crystal  space group  system  theory  remark  result  experiment
yttrium scandium indium nitride (YSc3InN5)  R3m  under biaxial strain of +2.4% in the (0001) plane  GGA-PBEsol  -  relative change in the (0001) interplanar spacing -1.247 %  -
NbNO  C2/m  -  SevenNet-l3i5+D3(BJ) (machine-learned potential)  -  mean atomic volume 13.9 Å^3/atom  NbNO (P21/c): volume = 10.65 Å³/atom (diffraction)
yttrium aluminum gallium nitride (YAl3Ga2N6)  P3m1  -  r2SCAN meta-GGA  -  formation enthalpy -0.95 eV/atom  -
W7Mo  P-4m2  -  rVV10  -  mean atomic volume 16.8 Å^3/atom  -
CdBi2 intermetallic  P6/mmm  -  GGA-PBE  -  bulk modulus K 44 GPa  -
Bi2S2ICl  Pmn21  -  r2SCAN+D3(BJ)  -  me* 0.44 mₑ  -
rutile TaO2  P42/mnm  -  MACE-MPA-0 (machine-learned potential)  -  mean atomic volume 12.0 Å^3/atom  TaO2 (I41/a): volume = 11.31 Å³/atom (diffraction)
rubidium platinum oxide (Rb3PtO2)  P42/mnm  -  GGA-PBEsol  doubtful: it includes the strain energy of another functional's geometry  formation enthalpy -0.91 eV/atom  -